ordered In<sub>0.25</sub>Al<sub>0.75</sub>N (space group #6), +1% biaxial strain in the (010) plane | PBEsol on HSE06 bands+SOC | mean mobility of electrons over crystal directions at 300 K: 701.9 cm²/Vs | directionally averaged electron mobility in the plane of the applied strain at T = 300 K: 688.0 cm²/Vs | μ<sub>e</sub> at 300 K (⊥ strained plane): 729.8 cm²/Vs | hole mobility at 300 K averaged over x, y and z: 46.31 cm²/Vs | mean mobility of holes parallel to the strained plane at 300 K: 14.71 cm²/Vs | μ<sub>p</sub> normal to the strained plane at 300 K: 109.5 cm²/Vs
Al<sub>2</sub>BP<sub>2</sub>As (space group #156) | PBEsol on HSE06 bands+SOC | mean mobility of electrons over crystal directions at 300 K: 473.9 cm²/Vs | electron mobility in the ab plane at 300 K: 428.1 cm²/Vs | electron mobility (∥ c, 300 K): 565.5 cm²/Vs | directionally averaged electron mobility in the plane of the applied strain at T = 300 K: 428.1 cm²/Vs | μ<sub>e</sub> at 300 K (⊥ strained plane): 565.5 cm²/Vs | hole mobility at 300 K averaged over x, y and z: 279.9 cm²/Vs
wurtzite cadmium selenide (space group #186) | PBEsol on HSE06 bands+SOC | mean mobility of electrons over crystal directions at 300 K: 707.6 cm²/Vs | electron mobility in the ab plane at 300 K: 700.5 cm²/Vs | electron mobility (∥ c, 300 K): 721.9 cm²/Vs | directionally averaged electron mobility in the plane of the applied strain at T = 300 K: 711.2 cm²/Vs | μ<sub>e</sub> at 300 K (⊥ strained plane): 700.5 cm²/Vs | hole mobility at 300 K averaged over x, y and z: 38.25 cm²/Vs; vs experiment: electron mobility 650 cm²/(V s) (300 K, undoped), electron mobility 720 cm²/(V s) (300 K, drift mobility), hole mobility 75 cm²/(V s) (hexagonal (α))
Li<sub>3</sub>As (lithium arsenide) (space group #223) | PBEsol on HSE06 bands+SOC | mean mobility of electrons over crystal directions at 300 K: 134.2 cm²/Vs | hole mobility at 300 K averaged over x, y and z: 109.9 cm²/Vs